Measurements on MgTa2O6 (P42/mnm) find an optical gap of 4.28 eV (at an unstated temperature, from the absorption edge in transmission, on a single crystal). Within GGA-PBEsol, Mg_i⁰ in magnesium tantalate (MgTa2O6) (Pmn21, #31) (36-atom host supercell) is found to have a theoretical largest gap near EF of 3.504 eV and a theoretical electronic gap between occupied and empty levels of 0.000 eV.
a (10-10)-oriented SnPt2Li surface (P63/mmc, #194) (7.8 Å thin film) was studied in GGA-PBE, where its work function Φ equals 4.47 eV.
A film, in (001) orientation, of CuNi2Co2 (film thickness ~12 Å, plane indexed on the ordered lattice, Pt replacing the outermost Co atoms) was studied in PW91, where its net magnetic moment μ equals 0.57 Bohr magnetons per atom.
The (001) facet of cobalt monoboride (CoB) (Pnma, #62) (3.9 Å thin film) was studied in GGA-PBE, where its work function Φ equals 5.22 eV.
Within GGA-PBE, a neutral Ga vacancy in GaAlP2 (R3m) (28-atom cell) (remark: doubtful: the moment doesn't fit the electron count, so bands are partly filled on this k-mesh) is found to have a total spin moment per cell of 1.671 μ_B and a highest spin moment of any atom of 0.211 μ_B.
The (001) surface of Nb2WMo2 (C2/m) (8.2 Å film) was studied in GGA-PBEsol, where its DOS within ~0.2 eV of EF equals 1.036 states/eV per atom.
Within GGA-PBE, Sn_Al (next to 4 Rh and 4 Ru) in Al5Rh2Ru3 (C2/m, #12) (with 10% tin) (remark: doubtful) is found to have a DOS within ~0.4 eV of EF of 0.362 states/eV per atom.
Within MEAM (force field), the (11-20) surface of MnCoNi (P3m1) (3.6 Å film) is found to have a surface formation energy of 1.83 J m-2.